When Mo$_{3}$Co$_{2}$Ni (Cmmm) is calculated with PET-OMat-S (machine-learned potential) (remark: without LO-TO splitting), the highest phonon wavenumber at q = 0 (without LO–TO splitting) is 237 1/cm.
We ran DFT-PBEsol on anatase HfO$_{2}$ (I4$_{1}$/amd) and found that its calculated minimum direct band gap is 4.563 eV. Experiment gives HfO2 (phase not stated) a smallest direct gap of 5.9 eV.
We ran HSE06@PBE on BaSnO$_{2}$ (P4mm) (keeping the PbSnO$_{2}$ lattice) and found that its calculated E$_{gap}$ is 1.97 eV.
When InVP2Br2 (Pm) is calculated with GW (G0W0@PBEsol), the calculated E$_{gap}$ is 0.34 eV.
We ran PBE+D3(BJ) on AuBiAsBr (R3m) (uniaxially strained by +0.8% along [1-100]) and found that its DOS within ~0.2 eV of E$_{F}$ is 0.133 states/eV per atom, its ΔE vs. the undeformed cell is 0.241 meV/atom and its stress along the uniaxial loading direction (positive for tension) is 0.316 GPa.
We ran PBE0@PBE on perovskite CdSnO$_{3}$ and found that its calculated minimum direct band gap is 3.169 eV. When CdSnO3 (Pnma) is measured, the band gap is 3.0 eV (powder).
We ran DFT-PBE on KYF$_{4}$ (R-3m) (+3% [0001]/[1-100] shear strain) and found that its calculated minimum direct band gap is 7.126 eV.
When NbTa (R-3m) is calculated with PET-OMat-S (machine-learned potential), the C$_{11}$ is 150.1 GPa, the C$_{12}$ is 209.4 GPa, the C$_{13}$ is 149.4 GPa, the C$_{33}$ is 206.3 GPa and the C$_{44}$ is -41.02 GPa.
When Pb$_{3}$ZrHf$_{2}$O$_{9}$ (Pm) is calculated with TPSS, the CBM effective mass is 0.33 m_e.
We ran DFT-PBE on Ge$_{2}$Si$_{3}$ (R-3m) (+4.5% isotropic strain within the (11-20) plane) and found that its ΔE vs. the undeformed cell is 44.55 meV/atom and its average of the two in-plane principal stresses (tension taken as positive) is 6.714 GPa.
We ran DFT-r2SCAN on B$_{2}$NP (R3m) (remark: without LO-TO splitting) and found that its highest phonon wavenumber at q = 0 (without LO–TO splitting) is 987 1/cm.
We ran DFT-PBEsol on Cu$_{2}$GaAlO$_{4}$ (P-3m1) and found that its ΔH$_{f}$ is -1.77 eV per atom.
When YAl3N4 (Pm) is calculated with PET-MAD-S 1.6+D3(BJ) (machine-learned potential), the volume is 12.1 Å^3/atom.
We ran DFT-r2SCAN on vacancy-ordered double perovskite Rb2SnCl6 (Fm-3m) (remark: without LO-TO splitting) and found that its highest phonon wavenumber at q = 0 (without LO–TO splitting) is 308 1/cm. In the lab, Rb2SnCl6 (Fm-3m) shows a highest zone-centre phonon of 318.2 cm⁻¹ (single crystal, 295 K, Raman).
We ran HSEsol on an atomically thin sheet of Ta$_{4}$SeS (remark: doubtful) and found that its work function φ is 3.82 eV.
When an atomically thin sheet of Sn$_{2}$CO$_{2}$ (strained +1.5% along both in-plane axes) is calculated with WC (remark: without LO-TO splitting), the highest phonon wavenumber at q = 0 (without LO–TO splitting) is 664 1/cm.
When CrNbN$_{2}$ (P-6m2) is calculated with DFT-PBEsol (remark: doubtful), the DOS within ~0.2 eV of E$_{F}$ is 0.607 states/eV per atom and the electron spin polarization in an energy window around E$_{F}$ is 49.07 %.
We ran SCAN on WVC$_{2}$ (Pmm2) (+1.2% [001]/[100] shear strain) and found that its DOS within ~0.2 eV of E$_{F}$ is 0.734 states/eV per atom and its mean carrier speed at the Fermi energy is 2.930 10⁵ m/s.
We ran DFT-PBEsol on PbSi$_{5}$ (C2/m) (+3% isotropic strain within the (010) plane) and found that its volume is 23.6 Å^3/atom.
When YScAl$_{4}$N$_{6}$ (Cm) is calculated with mBJ, the hole effective mass m$_{h}$* harmonically averaged over directions is 1.540 m_e.
When Pd$_{5}$B (I4/mmm) (uniaxially strained by -2.4% along [110]) is calculated with DFT-PBE, the volume is 14.2 Å^3/atom.
We ran DFT-PBEsol on BaAl$_{2}$ZrO$_{6}$ (R32) and found that its lattice parameter a is 5.346 Å, its c lattice constant is 13.12 Å, its volumetric mass density is 5.806 g/cc and its nearest-neighbor distance averaged over all atoms is 1.995 Å.
When 4H-Ge is calculated with GFN1-xTB (tight binding), the volume is 24.4 Å^3/atom. Experiment gives Ge (Fd-3m) a volume of 22.63 Å³/atom (diffraction).
We ran DFT (LDA) on tolbachite (CuCl$_{2}$) and found that its magnetization M is 0.00 Bohr magnetons per atom.
We ran PW91 on zinc-blende SiGe (F-43m) and found that its bulk modulus K is 72 GPa.
We ran GFN1-xTB (tight binding) on 2H-WS2 (P63/mmc) (remark: doubtful: it relaxed to a cell whose proportions differ from the given one's by over 8%) and found that its CBM effective mass is 0.86 m_e.
When LiNa7O4 (C2/m) is calculated with DFT-PBEsol (remark: without LO-TO splitting), the highest phonon wavenumber at q = 0 (without LO–TO splitting) is 793 1/cm.
We ran PBEsol+U on Ba$_{2}$TiSnO$_{6}$ (Amm2) (uniaxially strained by +2.4% along [001]) and found that its ΔE vs. the undeformed cell is 4.828 meV/atom and its stress along the uniaxial loading direction (positive for tension) is 4.613 GPa.
We ran WC on TiSe (P6$_{3}$/mmc) (-2.4% isotropic strain within the (0001) plane) and found that its calculated E$_{gap}$ is 0.00 eV.
When ScAlN2 (P3m1) (-1.2% uniaxial strain along [11-20]) is calculated with PET-OMAD-S (machine-learned potential), the volume is 12.2 Å^3/atom.
When PbGe (F-43m) (+2.25% isotropic strain within the (110) plane) is calculated with DFT-r2SCAN, the DOS within ~0.2 eV of E$_{F}$ is 0.170 states/eV per atom, the mean carrier speed at the Fermi energy is 7.389 10⁵ m/s, the ΔE vs. the undeformed cell is 8.265 meV/atom and the average of the two in-plane principal stresses (tension taken as positive) is 1.826 GPa.
We ran DFT-r2SCAN on antiperovskite Ti$_{3}$InC and found that its calculated E$_{gap}$ is 0.00 eV.